Calculated properties

Experiment gives SiC (P63mc) a volume of 10.34 Å³/atom (diffraction).
Q: What does PET-OMat-S (machine-learned potential) give for 2H-silicon carbide in #186 (input structure: wurtzite (B4))?
A: The V/N is 10.5 A^3/atom.

In experiments on unstrained Sb (R-3m), the volume is 30.20 Å³/atom (diffraction).
Task: estimate the SevenNet-0 (machine-learned potential) result for rhombohedral antimony in #166 (+1% biaxial strain parallel to (0001)).
Answer: V/N 32.4 A^3/atom

Task: estimate the PET-MAD-S 1.6+D3(BJ) (machine-learned potential) result for Pb2SnTiO6 in #123 (P = 12 GPa).
Answer: V/N 12.0 A^3/atom

Q: What does MACE-MPA-0 (machine-learned potential) give for WMo2CrN4 in P3m1 (-1.5% biaxial strain in the (0001) plane)?
A: The V/N is 9.5 A^3/atom.

Q: What does PBEsol give for CdMnSe2 in #8 (+2.25% uniaxial deformation along [001])?
A: The V/N is 26.0 A^3/atom.

Experiment gives unstrained Si3N4 (P63/m) a volume of 10.40 Å³/atom (295 K, diffraction).
Task: estimate the PBEsol result for beta-silicon nitride in #176 (+2% biaxial strain parallel to (10-10)).
Answer: V/N 10.7 A^3/atom

As measured, unstrained Ag (Fm-3m) has a volume of 17.06 Å³/atom (diffraction).
Q: What does EAM (force field) give for elemental silver (+2.4% uniaxial deformation along [110])?
A: The V/N is 17.2 A^3/atom.

Task: estimate the PBE result for CrReS6 in #83 (P = 10 GPa).
Answer: V/N 18.1 A^3/atom

Task: estimate the PBEsol result for ReRu in #156.
Answer: V/N 13.9 A^3/atom

Measurements on RuAl (Pm-3m) find a volume of 13.39 Å³/atom (diffraction).
Task: estimate the SevenNet-l3i5 (machine-learned potential) result for B2 ruthenium aluminide in #221.
Answer: V/N 13.6 A^3/atom

Q: What does LDA give for Sn2S3Se in #8 (Cm site ordering, fraction of unlike pairs = 33%)?
A: The V/N is 22.4 A^3/atom.

Q: What does PET-OMat-S (machine-learned potential) give for Zn5S4Se in #160 (-2% uniaxial deformation along [0001])?
A: The V/N is 20.6 A^3/atom.